Q: What does PBEsol give for rhombohedral Li3SbS3 [#161]?
A: The density is 2.968 g/cm³, the mean distance to the nearest neighbour is 2.401 Å, the lattice constant a is 10.56 Å, the lattice constant c is 8.297 Å and the mean distance from the Li site to its 3 nearest neighbours is 2.453 Å.

Q: What does PBEsol give for tetragonal Sr2ZnH6 [#139]?
A: The theoretical band gap is 1.07 eV.

Q: What does optB86b-vdW give for monoclinic ordered NiGe0.5Si0.5 [#11]?
A: The formation energy is -0.41 eV/atom.

In the lab, GeO2 (P3221) at ambient pressure shows a volume of 13.53 Å³/atom (diffraction).
Task: estimate the rigid-ion Morse (force field) result for alpha-quartz GeO2 (pressure: 3 GPa).
Answer: volume 14.3 Å³/atom

Task: estimate the PBE result for monoclinic ordered FeS0.5Se0.5 [#11] (uniaxial strain ε = -3% along [100]).
Answer: lattice constant a 5.861 Å, lattice constant b 3.301 Å, lattice constant c 6.678 Å, density 6.072 g/cm³, mean distance to the nearest neighbour 2.335 Å and shortest distance from Fe to its first shell of neighbours 2.264 Å

Task: estimate the PBEsol result for orthorhombic InLiO [#47] (pressure: 9 GPa).
Answer: volume 12.0 Å³/atom

Q: What does r²SCAN give for HfTi2Nb3N6 [C2/m] (remark: doubtful: it includes the strain energy of another functional's geometry)?
A: The formation energy is -1.53 eV/atom.

Q: What does r²SCAN give for tetragonal Na4MgTe2Cl2 [#139] (uniaxial strain ε = -2.25% along [110])?
A: The mean electronic relative permittivity is 4.031.

Task: estimate the PET-OMat-S (machine-learned potential) result for hexagonal Ti2TaAlC2 [#194].
Answer: lowest optical phonon at the zone centre (negative if imaginary) 53.98 cm⁻¹

Q: What does AM05 give for hexagonal TiAg [#187]?
A: The density of states within about 0.2 eV of the Fermi level is 1.307 states/eV per atom and the mean Fermi velocity is 2.662 10⁵ m/s.

Task: estimate the LDA result for hexagonal InGaSeTe [#187] (remark: doubtful: it includes the strain energy of another functional's geometry).
Answer: formation energy -0.38 eV/atom

Q: What does PBE give for orthorhombic Li3PS2Se2 [#42] (uniaxial strain ε = -4.5% along [001])?
A: The volume is 21.3 Å³/atom.